Measurements on Ge (Fd-3m) find a volume of 22.64 Å³/atom (298 K, diffraction). Calculations on diamond-cubic Ge in #227 with DFT (PBE) yield a volume of 23.9 Å³/atom.

With DFT (PBE), we obtain for Sr2ZrSnO6 (strontium zirconium tin oxide) in #87 a volume of 14.0 Å³/atom.

Calculations on WTeS in #12 with PBE+D3(BJ) yield a computed smallest valence-to-conduction band gap at the same k-point of 1.099 eV.

With DFT (LDA), we obtain for a (11-20) slab of SnCdTe2 (tin cadmium telluride) in #166 (4.3 Å slab) an ionisation energy of 5.05 eV.

With DFT (PBEsol), we obtain for the (001) surface of MoGe in P213 (10.0 Å film) an E_vac − EF of 4.31 eV.

In the lab, bulk GeBiSbTe4 (trigonal, R-3m) shows a band gap of 0.2 eV. Calculations on a freestanding sheet of GeBiSbTe4 in #160 (1L nanosheet) with HSEsol yield a computed electronic band gap of 1.19 eV.

Calculations on a neutral vacant phosphorus site (VP) (site 6 of 6) in InGa3Al2P6 (indium gallium aluminum phosphide) in #1 (vs. pure elements, 24 atoms/cell) with PBEsol+D3 (remark: doubtful: it includes the strain energy of another functional's geometry) yield an E_f of 3.59 eV.

Calculations on the (010) surface of SnSi2Ge3 in Imm2 (12.1 Å film, hydrogen-capped) with DFT (PBE) yield an electron affinity χ of 3.34 eV.